Ta2VMoP4 (space group Pm) was studied in PET-OMat-S (machine-learned potential) (remark: without LO-TO splitting), where its top zone-centre optical mode equals 418 cm-1. monoclinic ordered SnGe0.5Si1.5N4 (space group Pm, monoclinic) was studied in PET-OMAD-S (machine-learned potential) (remark: without LO-TO splitting), where its top zone-centre optical mode equals 985 cm-1. hexagonal BiPbAsI2 (space group P-6m2, hexagonal) was studied in rVV10 (remark: without LO-TO splitting), where its top zone-centre optical mode equals 181 cm-1. Ni2PAs (space group P-6m2) (+1% biaxial strain in the (0001) plane) was studied in PET-OMAD-S (machine-learned potential) (remark: without LO-TO splitting), where its top zone-centre optical mode equals 333 cm-1. Within PET-OMAD-S (machine-learned potential), monoclinic TaNbN (tantalum niobium nitride) (space group Cm, monoclinic) (remark: without LO-TO splitting) is found to have a top zone-centre optical mode of 595 cm-1. In the lab, BaTiO3 (tetragonal perovskite, P4mm) shows a highest zone-centre phonon of 520 cm⁻¹ (powder, 300 K, Raman spectroscopy). cubic BaTiO3 (space group Pm-3m, cubic) was studied in GGA-PBE (remark: without LO-TO splitting), where its top zone-centre optical mode equals 452 cm-1. CdCl2-type NiCl2 (space group R-3m) (at 1.5 GPa) was studied in PBE+D3(BJ) (remark: without LO-TO splitting), where its top zone-centre optical mode equals 274 cm-1. Within MACE-MPA-0+D3(BJ) (machine-learned potential), tetragonal TlSbO2 (space group P4mm, tetragonal) (remark: without LO-TO splitting) is found to have a top zone-centre optical mode of 426 cm-1. Within revPBE, B2 AlPd (space group Pm-3m, cubic) (remark: without LO-TO splitting) is found to have a top zone-centre optical mode of 221 cm-1. Within SevenNet-l3i5 (machine-learned potential), CoZn3 (space group P42/mnm) (remark: without LO-TO splitting) is found to have a top zone-centre optical mode of 353 cm-1. cubic ordered Ge0.5Sn2.5N4 (space group F-43m, cubic) was studied in GGA-PBEsol (remark: without LO-TO splitting), where its top zone-centre optical mode equals 761 cm-1. trigonal MgZnAsF (space group P3m1, trigonal) (under 2 GPa pressure) was studied in GGA-PBEsol (remark: without LO-TO splitting), where its top zone-centre optical mode equals 410 cm-1.